{"formula": "CsCdIBr2", "sg": "P4/mmm", "case": "on the lattice of CsPbIBr2", "xc": "r2SCAN+D3(BJ)", "calculated lowest direct bandgap [eV]": 0.720}
{"formula": "monoclinic TaVO5", "sg": "#10", "xc": "HSEsol", "calculated lowest direct bandgap [eV]": 2.264}
{"formula": "tetragonal MgAl2HfO6", "sg": "#123", "xc": "RPBE", "calculated lowest direct bandgap [eV]": 3.268}
{"formula": "cubic Cu2O", "sg": "#224", "case": "+3% uniaxial strain along [111], other dimensions held", "xc": "HSE06", "calculated lowest direct bandgap [eV]": 1.950, "measured": "unstrained Cu2O (Pn-3m): band gap = 2.17 eV (yellow exciton series)"}
{"formula": "NaCl-type NaI", "case": "+2.4% biaxial strain in the (001) plane, other dimensions held", "xc": "HSE06@PBE", "calculated lowest direct bandgap [eV]": 4.499, "measured": "unstrained NaI (Fm-3m): optical gap = 5.6 eV (lowest absorption peak)"}
{"formula": "HfSnS4", "case": "2D sheet", "xc": "HSE06", "calculated lowest direct bandgap [eV]": 1.870}
{"formula": "cubic Cs2SiF6", "sg": "#225", "xc": "HSE06@PBE", "calculated lowest direct bandgap [eV]": 9.473}
{"formula": "tetragonal InGa2ScN4", "sg": "#111", "case": "-1% uniaxial strain along [100]", "xc": "PBEsol", "calculated lowest direct bandgap [eV]": 1.851}
{"formula": "rhombohedral MgZnGe2O6", "sg": "#146", "case": "+1.6% uniaxial strain along [0001]", "xc": "PBE", "calculated lowest direct bandgap [eV]": 3.047}
{"formula": "BaHf2O5", "sg": "C2/m", "case": "+0.75% uniaxial strain along [010]", "xc": "HSE06@PBE", "calculated lowest direct bandgap [eV]": 5.606}
{"formula": "orthorhombic CsCuCl3", "sg": "#20", "case": "-1% biaxial strain in the (001) plane", "xc": "HSE06", "calculated lowest direct bandgap [eV]": 0.781, "measured": "CsCuCl3 (hexagonal, P6122): optical gap = 2.2 eV (film, 298 K, direct, UV-Vis Tauc plot)"}
{"formula": "monoclinic In4GaScN6", "sg": "#8", "case": "on the lattice of In4GaAlN6", "xc": "optB88-vdW", "calculated lowest direct bandgap [eV]": 1.125}
{"formula": "Ruddlesden-Popper Ba2PbO4", "sg": "#139", "case": "at 5 GPa", "xc": "LDA", "calculated lowest direct bandgap [eV]": 1.745}
{"formula": "cubic GaAs", "case": "+1% biaxial strain in the (110) plane", "xc": "PBE+D4", "calculated lowest direct bandgap [eV]": 0.193, "measured": "unstrained GaAs (F-43m): band gap = 1.43 eV (bulk)"}
{"formula": "monoclinic HfSi2O6", "sg": "#5", "case": "-0.8% biaxial strain in the (001) plane", "xc": "HSE06@PBE", "calculated lowest direct bandgap [eV]": 7.005}
{"formula": "monoclinic SrCaMg4Sb4", "sg": "#10", "xc": "HSE06", "calculated lowest direct bandgap [eV]": 1.414}
{"formula": "WMoS4", "case": "sheet, +6% uniaxial strain in its plane, at right angles to a shortest lattice vector, other dimensions held", "xc": "HSE06@PBE", "calculated lowest direct bandgap [eV]": 1.984}
{"formula": "hexagonal Sc2O2S", "sg": "#194", "case": "+1.5% uniaxial strain along [1-100], other dimensions held", "xc": "HSEsol", "calculated lowest direct bandgap [eV]": 3.658}
{"formula": "monoclinic Cd2ZnS3", "sg": "#5", "case": "+2% biaxial strain in the (001) plane, other dimensions held", "xc": "PBE", "calculated lowest direct bandgap [eV]": 1.222}
{"formula": "orthorhombic LiAgGeO3", "sg": "#25", "case": "-1% uniaxial strain along [001]", "xc": "HSE06@PBE", "calculated lowest direct bandgap [eV]": 2.555}
{"formula": "trigonal SiGe", "sg": "#156", "case": "+1% biaxial strain in the (0001) plane", "xc": "HSE06", "calculated lowest direct bandgap [eV]": 0.984}
{"formula": "Zr3TiO8", "sg": "C222", "case": "-2.25% biaxial strain in the (100) plane", "xc": "GLLB-SC", "calculated lowest direct bandgap [eV]": 5.405}
{"formula": "cubic ZnCd3Te4", "sg": "#215", "case": "-3.6% uniaxial strain along [110]", "xc": "HSE03", "calculated lowest direct bandgap [eV]": 1.567}
{"formula": "HfZrS4", "case": "2D sheet, -1.5% biaxial strain in its plane", "xc": "PW91", "calculated lowest direct bandgap [eV]": 1.034}